| Compound | Space group | System | Functional | Remark | Result | measured |
|---|---|---|---|---|---|---|
| Li6S2Se | I4/mmm | +1.5% biaxial strain in the (001) plane, other dimensions held | HSE | - | calculated lowest direct band-gap energy E_dir 4.404 eV | - |
| Sr2CdSb2 | Cmc2_1, orthorhombic | +1% uniaxial strain along [001] | revM11 | - | calculated lowest direct band-gap energy E_dir 5.104 eV | - |
| AgAlSnSe4 | I-4, tetragonal | - | HSE | - | calculated lowest direct band-gap energy E_dir 2.115 eV | - |
| orthorhombic ZnSiN2 | - | +0.5% biaxial strain in the (001) plane | PBEsol+D3(BJ) | - | calculated lowest direct band-gap energy E_dir 3.606 eV | - |
| Ca4Zr3PbO12 | Im-3m | - | evGW0@PBEsol | - | calculated lowest direct band-gap energy E_dir 4.318 eV | - |
| BaPdS2O6 | C2/c | on the lattice of BaPdSe2O6 | SCAN0 | - | calculated lowest direct band-gap energy E_dir 4.297 eV | - |
| RbBrF2 | P6_3/mmc, hexagonal | - | BLYP | doubtful: it relaxed to a cell whose proportions differ from the given one's by over 8% | calculated lowest direct band-gap energy E_dir 2.370 eV | - |
| Bi2GeO5 | Cmc2_1, orthorhombic | +3% biaxial strain in the (001) plane | r²SCAN | - | calculated lowest direct band-gap energy E_dir 3.105 eV | Bi2GeO5 (orthorhombic, Cmc21): optical gap 3.35 eV (powder, nanostructure, from absorption edge near 370 nm, nanosheet microflowers, UV-vis diffuse reflectance) |
| Ba2BiSbO6 | R-3, rhombohedral | +1% biaxial strain in the (0001) plane | DD-RSH-CAM | - | calculated lowest direct band-gap energy E_dir 4.863 eV | - |
| BaCO3 | R3m, rhombohedral | - | HSE | - | calculated lowest direct band-gap energy E_dir 6.468 eV | - |
| Ag2CdSnTe4 | I-42m, tetragonal | - | HSE | - | calculated lowest direct band-gap energy E_dir 0.570 eV | - |
| hexagonal Li3P | P63/mmc | at 3 GPa | GW (G₀W₀@PBEsol) | - | calculated lowest direct band-gap energy E_dir 2.932 eV | - |
| GaSb2BP4 | Pm, monoclinic | - | SCAN0 | - | calculated lowest direct band-gap energy E_dir 2.269 eV | - |
| ScGaAlN3 | Imm2, orthorhombic | +1.5% uniaxial strain along [010] | r²SCAN | - | calculated lowest direct band-gap energy E_dir 2.520 eV | - |
| Rb2TeO3 | P321, trigonal | - | r2SCAN+SOC | - | calculated lowest direct band-gap energy E_dir 4.080 eV | - |
| In2ZnHfN4 | Pm, monoclinic | - | HISS | - | calculated lowest direct band-gap energy E_dir 2.375 eV; reciprocal of the direction-averaged inverse hole effective mass 0.556 m₀ | - |
| AgNaSn2Cl6 | R3, rhombohedral | - | PBEsol+D3(BJ) | - | calculated lowest direct band-gap energy E_dir 3.390 eV | - |
| Zn6S3SeTe2 | P3m1 | - | DFT-LDA | doubtful: the gap is so narrow that the bands may be crossed or inverted | calculated lowest direct band-gap energy E_dir 0.077 eV | - |
| 4H-SnSe2 | P63mc | - | HSE | - | calculated lowest direct band-gap energy E_dir 1.408 eV | SnSe2 (CdI2 type, P-3m1): smallest direct gap 1.62 eV (single crystal, 300 K, forbidden direct transitions, optical absorption edge) |
| Cd5ZnS4Se2 | Pmm2, orthorhombic | - | HSE | - | calculated lowest direct band-gap energy E_dir 1.915 eV | - |
| GaB2P3 | P3m1, trigonal | at 4 GPa | evGW@r2SCAN | - | calculated lowest direct band-gap energy E_dir 2.333 eV | - |
| YSc2InN4 | Pmm2 | -2% biaxial strain in the (010) plane | HSE | - | calculated lowest direct band-gap energy E_dir 1.821 eV | - |
| Mg2HgZn2Se5 | R3m, rhombohedral | +1% uniaxial strain along [11-20] | DFT-LDA | - | calculated lowest direct band-gap energy E_dir 0.364 eV | - |
| K2Mg2PBi | P4mm, tetragonal | - | PBEsol+D3 | - | calculated lowest direct band-gap energy E_dir 0.711 eV | - |
| GaAlN2 | R-3m, rhombohedral | +2.4% uniaxial strain along [11-20], other dimensions held | HSE | - | calculated lowest direct band-gap energy E_dir 3.960 eV | - |
| CdIn2Se4 | I4/m, tetragonal | - | DD-r2SCANH | - | calculated lowest direct band-gap energy E_dir 2.352 eV | CdIn2Se4 (β): smallest direct gap 1.49 eV (300 K, absorption) |
| BiTaO4 | I41/a | - | GW (G₀W₀@HSE06) | - | calculated lowest direct band-gap energy E_dir 5.111 eV | BiTaO4 (P-1): band gap 3.06 eV (powder, UV-vis diffuse reflectance) |
| Ag2NbAsO6 | P-1, triclinic | - | HISS | - | calculated lowest direct band-gap energy E_dir 4.326 eV | - |
| Sr2CdO3 | P-3m1, trigonal | - | DFT-LDA | - | calculated lowest direct band-gap energy E_dir 2.640 eV | - |
| Cd2Al2O5 | R3m, rhombohedral | - | HSE | - | calculated lowest direct band-gap energy E_dir 2.055 eV; reciprocal of the direction-averaged inverse hole effective mass 2.501 m₀ | - |
| CsCdSb | P6_3/mmc, hexagonal | - | MGGAC | - | calculated lowest direct band-gap energy E_dir 1.095 eV | - |
| β-SrCN2 | R-3m | - | MN12-SX | - | calculated lowest direct band-gap energy E_dir 4.399 eV | - |